{"formula": "La3Sb2S", "sg": "Fddd", "xc": "r2SCAN+rVV10", "surface energy γ of the lowest-energy face in its most stable termination [J/m2]": 0.67, "work function of the most stable termination of the lowest-energy surface [eV]": 3.16}
{"formula": "K2Cd3GeP4", "sg": "P-3m1", "xc": "DFT-r2SCAN", "magnetic moment per atom [Bohr magnetons per atom]": 0.00}
{"formula": "Cu₂HgSiSe₄", "sg": "Pmn2₁, #31", "xc": "DFT-r2SCAN", "atomic volume [Å³/atom]": 22.5}
{"formula": "Ag₂MgSiS₄", "sg": "I4̄, #82", "case": "(112)-oriented surface", "xc": "DFT-r2SCAN", "specific surface energy [J/m2]": 0.59}
{"formula": "Co13Ni2", "sg": "P-1", "xc": "DFT-r2SCAN", "crystal density [g cm⁻³]": 8.93, "ΔE vs. competing phases [meV per atom]": 22, "cohesive energy (E_coh) [eV/atom]": 4.71, "density of states at the Fermi level [per eV per atom]": 0.89}
{"formula": "La₂TlIn intermetallic", "sg": "P4/mmm, #123", "case": "(212)-oriented surface", "xc": "DFT-r2SCAN", "specific surface energy [J/m2]": 0.84}
{"formula": "Y4Rh7As6", "sg": "Im-3m", "xc": "DFT-r2SCAN", "crystal density [g cm⁻³]": 8.67, "ΔE vs. competing phases [meV per atom]": 8, "cohesive energy (E_coh) [eV/atom]": 5.32, "density of states at the Fermi level [per eV per atom]": 0.40}
{"formula": "titanium carbide Ti₄C₃", "sg": "C2/m, #12", "case": "dilute W dopant", "xc": "DFT-r2SCAN", "enthalpy of dissolution per W atom [eV]": 0.57, "solution energy of W at the solubility limit [eV]": 0.60, "W-induced volume change per dopant atom [Å3]": -1.2}
{"formula": "Ti₂WGa intermetallic", "sg": "P4/mmm, #123", "xc": "r2SCAN+rVV10", "bulk elastic modulus [GPa]": 164}
{"formula": "MnAl₃ intermetallic", "sg": "I4/mmm, #139", "case": "(111)-oriented surface", "xc": "DFT-r2SCAN", "work function φ [eV]": 4.24}
{"formula": "SiAs₂Se₄", "sg": "Cm, #8", "xc": "rev-vdW-DF2", "atomic volume [Å³/atom]": 22.4}
{"formula": "ceria (ceric oxide)", "sg": "Fm3̄m, #225", "case": "Oᵢ center", "xc": "the study of a defect in HSE06 (with r2SCAN's lattice and size correction)", "HSE06 donor ionization energy [eV]": 2.21, "defect acceptor ionization energy E_A − E_V calculated with HSE06 [eV]": 2.54, "HSE06 trap depth of the deepest defect level, relative to the nearest band edge [eV]": 1.30}
{"formula": "La3Ir3O11", "sg": "Pn-3", "xc": "DFT-r2SCAN", "remark": "the magnetic order is undecided", "magnetic moment per atom [Bohr magnetons per atom]": 0.00}
{"formula": "barium zinc oxide Ba₃ZnO₄", "sg": "Pnma, #62", "xc": "an optimally tuned hybrid (PBE-based, with a spin-orbit correction)", "calculated direct–fundamental bandgap difference (optimally tuned hybrid functional) [eV]": 0.00}
{"formula": "Lu₂CdS₄ thiospinel", "xc": "DFT-r2SCAN", "magnetic moment per atom [Bohr magnetons per atom]": 0.00}
{"formula": "AgAuTeS₃", "sg": "P2₁/m, #11", "xc": "r2SCANh", "atomic volume [Å³/atom]": 23.5}
{"formula": "lanthanum zinc silicide La₃ZnSi₃", "sg": "Imm2, #44", "xc": "DFT-r2SCAN", "largest atomic magnetic moment [μB]": 0.20, "saturation magnetisation μ_0M_s [T]": 0.00, "absolute DOS spin polarization at E_F [%]": 0.00, "E(lowest non-FM order) − E(FM) [meV per magnetic atom]": -5}
{"formula": "cadmium indium fluoride CdInF₅", "sg": "C2/c, #15", "xc": "an optimally tuned hybrid (PBE-based, with a spin-orbit correction)", "calculated direct–fundamental bandgap difference (optimally tuned hybrid functional) [eV]": 0.00}
{"formula": "molybdenum silicide Mo₃Si₄", "sg": "I4/mmm, #139", "case": "(112)-oriented surface", "xc": "DFT-r2SCAN", "work function φ [eV]": 4.14}
{"formula": "hexagonal Pd₂Ge", "sg": "P6̄2m, #189", "xc": "DFT-r2SCAN", "rigidity modulus [GPa]": 44, "Young's modulus [GPa]": 122}
{"formula": "Ti8CN7", "sg": "Fm-3m", "case": "(111) surface", "xc": "DFT-r2SCAN", "E_ad (intact NH₃, r2SCAN) [eV]": -1.45}
{"formula": "ilmenite-type CuVO₃", "sg": "R3̄, #148", "case": "wavelength: 480", "xc": "HSE06 with independent particles, at long wavelengths", "long-wavelength refractive index (HSE06-IPA)": 3.32, "HSE06 independent-particle birefringence in the long-wavelength limit": 0.275}
{"formula": "Sc3AsTe3", "sg": "P21/m", "case": "(100) surface", "xc": "DFT-r2SCAN", "specific surface energy [J/m2]": 0.31}
{"formula": "yttrium gallium oxide Y₃GaO₆", "sg": "Cmc2₁, #36", "xc": "an optimally tuned hybrid with spin-orbit coupling", "calculated E_gap [eV]": 6.31, "experiment": "band gap = 5.49 eV (powder, UV-visible absorption)"}
{"formula": "La₆Ir₃Zn intermetallic", "sg": "P2₁/m, #11", "case": "(301̄)-oriented surface", "xc": "DFT-r2SCAN", "specific surface energy [J/m2]": 0.65}
{"formula": "Li4Mn3Ti2O10", "sg": "P-1", "xc": "r2SCAN+U", "calculated direct band gap [eV]": 1.23}
{"formula": "CaYIn intermetallic", "sg": "P6₃/mmc, #194", "xc": "DFT-r2SCAN", "atomic volume [Å³/atom]": 29.2}
{"formula": "CsNd2CuSe4", "sg": "Cmcm", "case": "(110) surface", "xc": "DFT-r2SCAN", "specific surface energy [J/m2]": 0.46}
{"formula": "strontium magnesium oxide Sr₃Mg₂O₅", "sg": "Immm, #71", "case": "(103)-oriented surface", "xc": "DFT-r2SCAN", "remark": "perhaps lowered by a distortion", "specific surface energy [J/m2]": 0.72}
{"formula": "Mn2RhTi2S8", "sg": "C2/m", "xc": "DFT-r2SCAN", "E_form [eV/atom]": -1.12}
{"formula": "cesium niobium nitride CsNbN₂", "sg": "Fd3̄m, #227", "xc": "DFT-HSE06", "calculated E_gap [eV]": 2.60}
{"formula": "ordered AlSb₀.₇₅As₀.₂₅", "sg": "I4̄2m, #121", "xc": "r2SCAN+rVV10", "rigidity modulus [GPa]": 35, "Young's modulus [GPa]": 88}